{"compound": "orthorhombic TiHfPb2S6", "space_group": "Pmm2", "system": "at 6 GPa", "method": "DFT-PBE", "hole effective mass (harmonic mean over directions) [m_e]": 0.624}
{"compound": "grattarolaite (Fe3PO7)", "space_group": "R3m", "system": "+1.2% biaxial strain in the (0001) plane", "method": "LDA+U", "remark": "not the ground state", "hole effective mass (harmonic mean over directions) [m_e]": 1.950, "largest single-site spin moment (m_max) [Bohr magnetons]": 4.294, "observed": "unstrained Fe3PO7 (rhombohedral, non-centrosymmetric, R3m): ordered moment 4.3 μB (powder, for Fe)"}
{"compound": "orthorhombic Mg3SeTe2", "space_group": "Imm2", "method": "DFT-r2SCAN", "hole effective mass (harmonic mean over directions) [m_e]": 0.765}
{"compound": "monoclinic Ag2PbO2 (silver plumbite)", "space_group": "C2/c", "system": "-3% biaxial strain in the (001) plane", "method": "DFT-r2SCAN", "remark": "doubtful", "hole effective mass (harmonic mean over directions) [m_e]": 1.043}
{"compound": "YInTe2Cl2", "system": "sheet", "method": "GLLB-SC", "hole effective mass (harmonic mean over directions) [m_e]": 0.769}
{"compound": "orthorhombic Sn3MgO4", "space_group": "Pmm2", "system": "at 4.5 GPa", "method": "rev-vdW-DF2", "remark": "doubtful: the gap is so narrow that the bands may be inverted", "hole effective mass (harmonic mean over directions) [m_e]": 0.543}
{"compound": "InAlN2", "space_group": "P3m1", "system": "+1.5% uniaxial strain along [0001]", "method": "DFT-r2SCAN", "hole effective mass (harmonic mean over directions) [m_e]": 0.487}
{"compound": "monoclinic Al4Ga2As3Sb3", "space_group": "Cm", "system": "+1.5% biaxial strain in the (100) plane, other dimensions held", "method": "PBE+D3(BJ)", "hole effective mass (harmonic mean over directions) [m_e]": 0.120}